GaCr4 in R-3m, temperature: 300, mass of: Ga, mass: 27.0 / Boltzmann equation in r²SCAN, with Ga's mass set to 27 (remark: without scattering by spins) / κl,avg (300 K, BTE, r2SCAN, mass of one element modified): 35.27 W/(m K) / maximum directional κL at 300 K from the r2SCAN phonon Boltzmann transport equation with one element's mass modified: 35.53 W/(m K) / minimum over directions of the lattice thermal conductivity κl at 300 K from r2SCAN Boltzmann transport with mass substitution on one element: 34.76 W/(m K) / ratio of κph along the most conductive direction to that along the least conductive at 300 K with one element assigned a different mass (Boltzmann transport, r²SCAN meta-GGA): 1.02 / orientationally averaged lattice thermal conductivity κl at 300 K with monoisotopic elements and mass substitution on one species (Peierls–Boltzmann equation, r2SCAN): 39.31 W/(m K) / κL along a at 300 K (BTE, r2SCAN, one element's mass modified): 35.53 W/(m K)
ilmenite-type TiZnO3 in R-3 / r²SCANh, of the electrons alone, at long wavelengths / double refraction: 0.211 / refr. index: 2.225
C2H4B7N7 in Pm / r²SCAN+rVV10 / shear modulus: 81 GPa / Young's modulus of elasticity: 197 GPa
CoFeSi2 in P21, (021) surface / r²SCAN / surface energy γ: 2.23 J/m²
Ti4B2C2O in P63/mmc / r²SCAN / density ρ: 4.89 g/cm³ / energy above the lowest-energy combination of other phases: 12 meV per atom / cohesive energy per atom: 6.92 eV/atom / density of states at the Fermi level: 0.19 per eV per atom
Mo5Mn3Mg2N10 in R3m / r²SCAN / density ρ: 7.01 g/cm³ / energy above the lowest-energy combination of other phases: 11 meV per atom / cohesive energy per atom: 5.26 eV/atom
CdTl2SiTe4 in I-42m / r²SCAN / mean atomic volume: 32.7 Å³/atom
InGaSiSe2 in P3m1, (10-18) surface / r²SCAN+rVV10 (remark: may be polar) / surface energy γ: 0.74 J/m²
IrCuO2 in R-3m, temperature: 300 / Boltzmann equation in r²SCAN+U / r2SCAN+U direction-averaged lattice thermal conductivity κL at 300 K: 66.6 W/(m K) / smallest principal value of the lattice thermal conductivity tensor at 300 K from the Boltzmann transport equation with r²SCAN+U: 48.39 W/(m K) / ratio of maximum to minimum directional lattice thermal conductivity at 300 K from the Boltzmann transport equation with r2SCAN+U: 1.56 / r2SCAN+U BTE mode-averaged phonon linewidth normalized by frequency at 300 K: 0.34 % / off-diagonal share of the phonon thermal conductivity at 300 K in an r2SCAN+U BTE calculation: 0.09 %
BaPbTi2O6 in Amm2 / HSE / calculated direct band gap: 3.94 eV / calculated energy gap including spin-orbit interaction: 3.67 eV
BeGe2O5 in Pnnm / r²SCAN / magnetization M: 0.00 Bohr magnetons per atom
WZrLi2N4 in Pc / r²SCAN / shear modulus: 50 GPa / Young's modulus of elasticity: 128 GPa
HgBa2Ge in Fm-3m / r²SCAN+rVV10 / formation enthalpy: -0.66 eV/atom
Sn2Be12O15 in P3m1 / r²SCAN / shear modulus: 128 GPa / Young's modulus of elasticity: 314 GPa
Al3ZnGeN5 in P1 / r²SCAN / low-frequency dielectric constant: 8.7
NO2F in Cmcm / BSE on r²SCAN / linear dichroism at the F 1s absorption edge: 11.20 Mb / BSE depth of the lowest-energy F K-edge XAS peak below the CBM: 6.3 eV
Be13Cu2Te14 in P3m1, (11-21) surface / r²SCAN+rVV10 / surface energy γ: 0.58 J/m²
CSe2 in I-42d / HSE / mean atomic volume: 19.1 Å³/atom
SnTa2O6 in P-31m, (0001) surface / r²SCAN+rVV10 / surface energy γ: 0.22 J/m²
(NO)(PF6) in Cm / HSE06+D3 / formation enthalpy: -2.05 eV/atom
NaZnSnSb in P212121 / HSE / calculated Eg: 0.56 eV
In2ScCu6Lu3O12 in P-31m / r²SCAN+U / bulk modulus B: 137 GPa
Mo2V2LiNaO12 in R3 / r²SCAN+rVV10 / magnetization M: 0.00 Bohr magnetons per atom
hafnon (HfSiO4), temperature: 300 / r²SCAN / r2SCAN BTE lattice thermal conductivity along c at 300 K: 22.23 W/(m K) [measured: thermal conductivity = 11 W/(m K) (polycrystal, 295 K)]
TbPbF5 in P3m1 / DD-r²SCANH (remark: 4f levels left out) / minimum direct energy gap less the fundamental gap with the dielectric-dependent hybrid DD-r²SCANH: 1.15 eV
In14Ag3Rh13 in P-3m1 / r²SCAN / mean atomic volume: 16.8 Å³/atom
BeAc2O4 in P21/c / r²SCAN / density ρ: 9.10 g/cm³ / cohesive energy per atom: 6.59 eV/atom
Mo2ZnO4 in Imma / r²SCAN+U / shear modulus: 45 GPa / Young's modulus of elasticity: 123 GPa
V3Ga2O8 in C2/c / r²SCAN+U / shear modulus: 71 GPa / Young's modulus of elasticity: 186 GPa
Al2FeO4 in I41/amd / r²SCAN+U / lowest Γ-point optical vibrational wavenumber: 176 cm^-1
SrRb6F8 in Fm-3m / r²SCAN / mean atomic volume: 23.7 Å³/atom
AlHo2 in Pnma, (010) surface / r²SCAN / vacuum work function: 3.61 eV